First-principles data

Experimentally, PrH2 (Fm-3m) has a = 5.518 Å (β (fluorite), 300 K). We ran optB86b-vdW on fluorite-type PrH2 and found that its cell parameter a is 5.530 angstrom. In experiments on Lu1 Pr1 Se3 (Cmcm), a = 4.005, b = 12.996, c = 9.865 Å (193 K, diffraction, on the paper's own axes). We ran GGA-PBEsol on orthorhombic Lu1 Pr1 Se3 [Cmcm, No. 63] and found that its cell parameter a is 3.990 angstrom, its cell length b is 12.913 angstrom and its c is 9.862 angstrom. Experiment gives KClO3 (P21/m) a = 4.657, b = 5.591, c = 7.099 Å (single crystal, single-crystal X-ray diffraction, on the paper's own axes). When monoclinic KClO3 is calculated with r2SCAN+D3, the cell parameter a is 4.617 angstrom, the cell length b is 5.531 angstrom, the c is 6.773 angstrom and the crystallographic angle β is 107.33 deg. As measured, Ta3N5 (Cmcm) has a = 3.886, b = 10.212, c = 10.262 Å (diffraction, on the paper's own axes). When orthorhombic Ta3N5 is calculated with OFR2, the cell parameter a is 3.880 angstrom, the cell length b is 10.247 angstrom and the c is 10.265 angstrom. As measured, InTe (Fm-3m) has a = 6.177 Å (298 K). We ran optB86b-vdW on NaCl-type InTe and found that its cell parameter a is 6.229 angstrom. Experimentally, FeCr2S4 (Fd-3m) has a = 9.992 Å (cubic spinel, 300 K, powder XRD). When spinel FeCr2S4 [Fd-3m, No. 227] is calculated with vdW-DF2, the cell parameter a is 10.184 angstrom. Measurements on Ti2SnC (P63/mmc) find a = 3.164, c = 13.69 Å (211 MAX phase, hexagonal, powder, 300 K, synchrotron XRD). We ran revPBE on Ti2SnC MAX phase and found that its cell parameter a is 3.190 angstrom and its c is 13.888 angstrom. As measured, K1 O3 V1 (Pbcm) has a = 5.176, b = 10.794, c = 5.68 Å (diffraction, on the paper's own axes). We ran r2SCAN meta-GGA on orthorhombic K1 O3 V1 [Pbcm, No. 57] and found that its cell parameter a is 5.189 angstrom, its cell length b is 10.683 angstrom and its c is 5.653 angstrom. In experiments on SnCl2 (Pnma), a = 7.793, b = 4.43, c = 9.207 Å (diffraction, on the paper's own axes). When cotunnite-type SnCl2 is calculated with B3LYP (remark: it relaxed far from the starting structure), the cell parameter a is 8.424 angstrom, the cell length b is 4.329 angstrom and the c is 11.634 angstrom. Experimentally, B3 Cr5 (I4/mcm) has a = 5.46 Å (B3 Cr5 type). When tetragonal B3 Cr5 [I4/mcm, No. 140] is calculated with HSE06 hybrid DFT, the cell parameter a is 5.601 angstrom and the c is 10.252 angstrom. Measurements on SrCN2 (R-3m) find a = 3.973, c = 15.028 Å (293 K, diffraction). When beta-SrCN2 is calculated with vdW-DF2, the cell parameter a is 4.019 angstrom and the c is 15.383 angstrom. Experiment gives YGa (Cmcm) a = 4.302, b = 10.86, c = 4.073 Å (on the paper's own axes). We ran r2SCAN meta-GGA on YGa [Cmcm] and found that its cell parameter a is 4.320 angstrom, its cell length b is 10.872 angstrom and its c is 4.070 angstrom. Experimentally, Pb (Fm-3m) has a = 4.949 Å (fcc). When Pb [Fm-3m] is calculated with BLYP, the cell parameter a is 5.186 angstrom. When Al1 Re2 (I4/mmm) is measured, a = 2.98, c = 9.58 Å (powder). When tetragonal Al1 Re2 [I4/mmm, No. 139] is calculated with revPBE, the cell parameter a is 3.007 angstrom and the c is 9.690 angstrom. Experiment gives Hf2Cu (I4/mmm) a = 3.17, c = 11.133 Å (X-ray powder diffraction). When MoSi2-type Hf2Cu is calculated with GGA-PBE, the cell parameter a is 3.180 angstrom and the c is 11.172 angstrom. Experimentally, Ba2GdInSe5 (Cmc21) has a = 4.269, b = 18.79, c = 13.269 Å (153 K, diffraction, on the paper's own axes). We ran r2SCAN meta-GGA on Ba2GdInSe5 [Cmc21] and found that its cell parameter a is 4.317 angstrom, its cell length b is 19.116 angstrom and its c is 13.470 angstrom.